DFT results

According to DFT (r2SCAN), $\mathrm{Ta_{W}}$ in W$_2$MoN$_3$ (tungsten molybdenum nitride) [P$\bar{6}$m2, No. 187] (site fraction 1/8) has a lattice parameter along the a axis of 2.871 Å, a unit-cell parameter c of 8.675 Å, a mean dopant–neighbour distance over the 6 closest atoms of 2.181 Å and a relative change in volume per atom of 0.776 %.

At the DFT (PBEsol) level, a (11$\bar{2}$0) slab of VN (vanadium nitride) [P6$_3$mc, No. 186] (t$_{film}$ = 4.5 Å) shows a density of states within about 0.2 eV of the Fermi energy of 0.676 states/eV per atom.

At the rev-vdW-DF2 level, a (001) film of Cu$_2$Sb (copper antimonide) (thickness ≈ 12 Å, Pb substituted for the outermost Sb) shows a computed band gap of 0.00 eV.

According to DFT (PBEsol), $\mathrm{Se_{As}}$ (site 1 of 5) in ordered Ga$_{0.6}$Al$_{0.4}$As [R3m, No. 160] (site fraction 1/20) has a lattice parameter along the a axis of 4.035 Å, a unit-cell parameter c of 48.76 Å, a mean dopant–neighbour distance over the 4 closest atoms of 2.562 Å and a relative change in volume per atom of 0.770 %.

At the WC level, the L12 TaCo$_3$(111) surface [Pm$\bar{3}$m, No. 221] (t$_{film}$ = 6.2 Å) shows a workfunction of 5.06 eV.

According to DFT (PBEsol), the (010) surface of Al5PAs3Sb [Cm] (6.1 Å film) (remark: doubtful: the gap is so narrow that the bands may be crossed or inverted) has a computed minimum vertical band gap of 0.332 eV.

According to DFT (PBE), the Ru-Ni-Al compound RuNiAl$_2$ [P4/mmm, No. 123] has a density of states within about 0.2 eV of the Fermi energy of 0.349 states/eV per atom, a mean Fermi speed of 5.321 10⁵ m/s, a G$_{Hill}$ of 101.0 GPa, a Hill Young's modulus E$_H$ of 254.2 GPa, a c$_{11}$ of 280.9 GPa and a c$_{12}$ of 126.5 GPa.

According to DFT (PBEsol), MgFe2O4 [Imma] has a lattice parameter along the a axis of 5.867 Å, a lattice constant b of 5.867 Å and a unit-cell parameter c of 8.598 Å.

According to PW91, $\mathrm{Si_{Cr}}^{0}$ in hexagonal CrSi$_2$ (periodic cell with 27 atoms) has a computed E$_{LUMO}$ − E$_{HOMO}$ of 0.000 eV.

According to HSE06@PBE, a (11-20) film of InGaAlAs$_3$ (indium gallium aluminum arsenide) (approximately 8 Å thick, indexed in the ordered unit cell, with N on the outermost As sites) has a computed band gap of 1.55 eV.

According to DFT (PBE), the (001) surface of Ruddlesden-Popper Ba2PbO4 [I4/mmm] (20.1 Å film) has an EA of 2.79 eV.

According to DFT (PBE), the (0001) surface of Ti3Pb [P63/mmc] (4.7 Å film) (remark: doubtful: it includes the strain energy of another functional's geometry) has a surface formation energy of 1.24 J/m2.

Measurements on GeSe (Pnma) find an electron affinity of 4.27 eV (ionisation energy less the band gap). At the DFT-LDA level, a sheet of α-GeSe [Pnma] (1 layer) shows an EA of 3.71 eV.

At the DFT (r2SCAN) level, the ordered Sc$_{0.8}$Al$_{0.2}$N(100) surface [C2/m, No. 12] (t$_{film}$ = 4.5 Å) (remark: doubtful: it includes the strain energy of another functional's geometry) shows a surface formation energy of 3.85 J/m2.

According to DFT (PBEsol), RuCoSi4 [C2/m] has a density of states within about 0.4 eV of the Fermi energy of 0.349 states/eV per atom, a G$_{Hill}$ of 66.34 GPa, a Hill Young's modulus E$_H$ of 178.6 GPa, a VRH Poisson's ratio of 0.346, an aggregate compressional wave velocity V$_P$ of 7.080 km/s and a transverse sound velocity v$_t$ of the polycrystalline aggregate of 3.436 km/s.

According to rVV10, a sheet of HfSnSe$_2$Te$_2$ [P2/m, No. 10] (2 layers thick) has a mean nearest-neighbour (NN) spacing of 2.817 Å, a distance between the outermost atomic planes of 10.41 Å and a mean interlayer distance of 6.643 Å.